[hybrid DFT (HSE06)] RuRh2Pd in R-3m, (11-20) surface, 5.4 Å film: mean density of states in a window of roughly ±0.2 eV centred on EF = 0.899 states/eV per atom
[r²SCAN+D3(BJ)] GaAlS3 in Cmc21: CBM effective mass = 0.46 mₑ
[PET-OMat-S+D3(BJ) (machine-learned potential)] InGa4P4Sb in Imm2, (100) surface plane, t_film = 4.0 Å: surface energy per unit area = 0.7 J/m^2
[MS-PBEl] NbMoS4 in Pmmn, 2D form, 1-layer slab (remark: doubtful: it includes the strain energy of another functional's geometry): formation energy = -0.9 eV per atom
[vdW-DF-C09] magnesium telluride in R3m, selenium-for-tellurium substitution (Se_Te) (site 1 of 3), site fraction 1/21: calculated largest spacing between adjacent energy levels near the Fermi level = 2.540 eV, calculated energy separation between the highest filled and lowest empty states = 2.540 eV [experimental value: undoped MgTe (F-43m): band gap = 3.5 eV (quoted in the Experimental column of Table 1)]
[HISS] CdInAsS in R3m, (11-20) surface plane, t_film = 6.3 Å (remark: doubtful: it includes the strain energy of another functional's geometry): surface energy per unit area = 0.6 J/m^2
[EV93] Au8Sb, (110)-oriented slab, thickness ~13 Å, Ag replacing the outermost Au atoms: calculated band gap = 0.0 eV
[N12] In5N2AsSb2 in Cm, (010) surface, 6.0 Å film: EA = 4.0 eV
[DFT (r2SCAN)] K2MgGeSe4, (100)-oriented slab, ca. 12 Å thick, in the ordered crystal's own setting, outermost Se sites occupied by Te: valence band maximum below the vacuum level = 5.9 eV
[r²SCAN+D3(BJ)] Y2Zn2In in P4/mbm, lanthanum-for-yttrium substitution (La_Y), site fraction 1/12: energy of substitution = 0.4 eV
[hybrid DFT (HSE06)] KAu2AsO4 in I-42m: calculated band gap = 0.0 eV
[MACE-MPA-0 (machine-learned potential)] FeIr2Pd in R3m (remark: without LO-TO splitting): maximum zone-center phonon frequency (no LO-TO splitting) = 264 cm^-1
[MACE-MPA-0 (machine-learned potential)] Hf4TaSe10 in C2/m, neutral hydrogen in an interstitial position (H_i), 30-atom host supercell, chemical potentials taken from the elemental phases (remark: doubtful: it includes the strain energy of another functional's geometry): defect formation enthalpy ΔHf = 0.8 eV
[DFT-LDA] Pb4Cd3SeTe6 in C2/m (remark: doubtful: it includes the strain energy of another functional's geometry): formation energy = -0.3 eV per atom
[hybrid DFT (HSE06)] Ba4Bi2S in I4/mmm: formation energy = -1.4 eV per atom
[PBEsol+DMFT] DyNi2Ge2 in I4/mmm: largest screened d-shell local moment in the paramagnetic phase = 0.078 μB, maximum instantaneous local moment of a d shell = 0.988 μB, quasiparticle mass enhancement 1/Z = 1.216